L12 VRh$_3$, +1.5% uniaxial strain along [111]; HSE12; volume: 13.2 Å³ per atom [expt.: unstrained VRh3 (Pm-3m): volume 13.55 Å³/atom (diffraction)]